DFT results

hexagonal InGaO3, Ru(In) center, 1 out of 6 / HSE06 (remark: doubtful: the moment doesn't fit the electron count, so bands are partly filled on this k-mesh) / calculated largest E_g near the Fermi energy 0.910 eV / calculated E_LUMO − E_HOMO 0.000 eV / total spin magnetic moment of the cell 1.5 μB / maximum spin magnetic moment on a single atom 0.944 μB; vs experimental value: undoped InGaO3 (β-Ga2O3 type, C2/m): band gap = 3.3 eV (approximate)
ordered Cd0.25Zn0.75O (I-42m, no. 121) / AM05 / calculated minimum vertical band gap 0.440 eV; vs experimental value: Cd0.25Zn0.75O (alloy, P63mc): band gap = 2.46 eV (film, near-band-edge luminescence)
Ni6InSb (P-6m2), neutral H interstitial, 24-atom cell, from the pure elements / HSE06 (remark: doubtful: it includes the strain energy of another functional's geometry) / ΔE_f -0.54 eV
Au8Al(100) (C2/m, no. 12), 17.6 Å thin film / r2SCAN / surface formation energy 1.07 J m⁻²
Hf2TiN3 (P21/m, no. 11), Zr(Hf) center (site 1 of 2), 12.5% Zr-doped / r2SCAN / electronic density of states near the Fermi level (within about 0.4 eV) 0.357 states/eV per atom
Li4BaAs2 (R-3m), (10-11) surface, 11.4 Å film / mBEEF / electron affinity χ 1.75 eV
SrAgAl2Si (Imm2), (010) surface, 10.9 Å film / HSE06 / calculated energy gap 0.00 eV
Nb3Fe (P4/mmm, no. 123) / OFR2 / calculated energy gap 0.00 eV
Ti3Si5C8 (P3m1) / MACE-MPA-0 (machine-learned potential) / G_VRH 84.46 GPa / Hill Young's modulus E_H 218.8 GPa / elastic stiffness constant C11 325.6 GPa / elastic stiffness constant C12 144.2 GPa / elastic stiffness constant C13 103.8 GPa / elastic stiffness constant C33 263.4 GPa
Cr4Ni(001) (Fmmm, no. 69), 9.9 Å thin film / HSE06 / electronic density of states near the Fermi level (within about 0.2 eV) 0.719 states/eV per atom
B2 VTc / PBEsol / mean atomic volume 13.3 Å^3/atom; vs experimental value: volume = 13.84 Å³/atom (diffraction)
HP2-SiS2 (P21/c), Cu substituting for Si (site 2 of 3), 1 in 12 / BLYP+D3 (remark: doubtful: it includes the strain energy of another functional's geometry) / ΔE_sub 3.86 eV
VGe (P213) / PBEsol / electronic density of states near the Fermi level (within about 0.2 eV) 0.536 states/eV per atom
Zr2PdAu3 (P4mm, no. 99), neutral Pd(Au) center (next to 5 Au and 5 Zr), 24-atom simulation cell, with respect to the elemental phases / HSE06 (remark: doubtful: it includes the strain energy of another functional's geometry) / ΔE_f -0.76 eV
Ti4Nb4Zn(100) (I4/mmm, no. 139), 4.7 Å thin film / LDA (remark: doubtful: it includes the strain energy of another functional's geometry) / surface formation energy 2.50 J m⁻²
hafnium germanate (P-421m, no. 113), Sb(Ge) center, 1 out of 4 / PET-MAD-S 1.6+D3(BJ) (machine-learned potential) / ΔE_sub 1.44 eV
ordered CdS0.25Te0.75 (P-43m, no. 215) / HSE06 / calculated energy gap 1.41 eV
SrAg7Zn5 (C2, no. 5), neutral Ag(i) center, cell size N_atoms = 26 / r2SCAN+SOC / electronic density of states near the Fermi level (within about 0.4 eV) 0.300 states/eV per atom
La2Cu2O5 (P42/m, no. 84), Hf(La) center, 1 out of 8 / MS1 (remark: doubtful: it includes the strain energy of another functional's geometry) / ΔE_sub 0.23 eV
IrPdNi2Si2 (P4mm) / vdW-DF-cx / electronic density of states near the Fermi level (within about 0.4 eV) 0.403 states/eV per atom
cristobalite-like germanium diselenide (I-42d, no. 122) / PBEsol / unit-cell parameter a 5.791 Å / unit-cell parameter c 9.604 Å; vs experimental value: a = 5.731, c = 9.691 Å (powder X-ray diffraction)
Sc6TeSSe (Cm) / PBEsol / electronic density of states near the Fermi level (within about 0.4 eV) 0.910 states/eV per atom / ΔH_mix relative to Sc6Te2Se (C2/m) and Sc6S2Se (C2/m) 11.53 meV per atom
V6Cr5Al (Immm, no. 71), Fe(V) center (next to 2 Al, 6 Cr and 6 V), 16.7% Fe-doped / vdW-DF-C09 / electronic density of states near the Fermi level (within about 0.4 eV) 0.849 states/eV per atom
Fr2ThI6(10-10) (P-3m1, no. 164), 14.5 Å thin film / GAM / IP 5.44 eV